Calculated properties

compound & symmetry & system & measured & method & volume [Å^3/atom] \\
\hline
hexagonal Zr$_5$CuPb$_3$ & P6$_3$/mcm, #193 & - & - & PET-MAD-S 1.6 (machine-learned potential) & 21.9 \\
hexagonal vanadium disilicide & - & - & volume 12.82 Å³/atom (diffraction) & LDA & 12.3 \\
tetragonal ordered Si$_{0.5}$Ge$_{0.5}$ & I$\bar{4}$m2, #119 & - & - & GGA-PBE & 17.4 \\
cubic ordered AlSb$_{0.75}$As$_{0.25}$ & P$\bar{4}$3m, #215 & - & - & MACE-MPA-0 (machine-learned potential) & 28.1 \\
monoclinic Ti$_3$VC$_2$N$_2$ & Cm, #8 & -2.4% biaxial strain in the (001) plane & - & PET-MAD-S 1.6 (machine-learned potential) & 9.3 \\
Mn2Fe3Ni7 & Fmmm & - & - & GGA-PBEsol & 10.9 \\
wurtzite beryllium monosulfide & - & - & - & GGA-PBE & 14.6 \\
rhombohedral YSc$_2$In$_2$N$_5$ & R$\bar{3}$m, #166 & +2% uniaxial strain along [1-100] & - & GGA-PBEsol & 12.5 \\
hexagonal ordered Ta$_{0.4}$Nb$_{0.6}$C & P$\bar{6}$m2, #187 & - & - & PET-OMat-S (machine-learned potential) & 11.7 \\
tetragonal Sr$_2$CuCoO$_6$ & P4/mmm, #123 & +2% uniaxial strain along [100] & - & SevenNet-0 (machine-learned potential) & 11.8 \\
hexagonal Li$_4$CuAsF$_3$ & P6/mmm, #191 & - & - & PET-OMat-S (machine-learned potential) & 13.2 \\
HgZnS2 & P3m1 & - & - & r²SCAN & 22.6 \\